Simulation summary

Compound & Symmetry & Case & observed & Method & Remark & Volume per atom [Å³/atom] \\
\hline
ferroelectric LiNbO3 & R3c & - & volume 10.62 Å³/atom (300 K, diffraction) & revPBE0 & - & 10.7 \\
Co2SbAsS2 & P21 & +3% uniaxial deformation along [001] & - & DFT-PBEsol & - & 15.3 \\
CaAl2Te4 & I422 & - & - & PET-OMAD-S (machine-learned potential) & - & 30.3 \\
MnGa4 & Im-3m & - & - & DFT-r2SCAN & - & 17.3 \\
Sn2Ge5Si & P3m1 & -1.5% uniaxial deformation along [0001] & - & PET-OMat-S (machine-learned potential) & - & 26.3 \\
Ag2HgSnS4 & I-42m & +1% uniaxial deformation along [001] & - & DFT-HSE06 & - & 25.0 \\
Cs2NiO2 & I4/mmm & - & - & DFT-PBEsol & - & 25.3 \\
CaCu4Bi2 & R-3m & - & - & r²SCAN+SOC & - & 19.5 \\
Ge2SnS2Se4 & P3m1 & - & - & r²SCAN+D3(BJ)-ATM & - & 23.2 \\
Zr4BN3 & Pm-3m & - & - & DFT-r2SCAN & - & 12.6 \\
Cu3TaS2Te2 & Cmm2 & at 6 GPa & - & CHGNet 0.3.0 (machine-learned potential) & doubtful: it relaxed to a cell whose proportions differ from the given one's by over 8% & 20.0 \\
In4SeS3 & Cm & (100) plane strained biaxially by +1% & - & PET-OMAD-S+D3(BJ) (machine-learned potential) & - & 25.8 \\
CaSnO3 & Cmcm & - & CaSnO3 (Pm-3m): volume 10.97 Å³/atom (diffraction) & PBEsol+D3 & - & 12.2 \\
CsCl-type FeSi & - & - & - & PET-OMAD-S (machine-learned potential) & - & 10.2 \\
Zn4Se2STe & I-42m & - & - & vdW-DF3-opt1 & - & 22.9 \\
Cd3ZnTe4 & Pm & - & - & DFT-PBEsol & - & 32.5 \\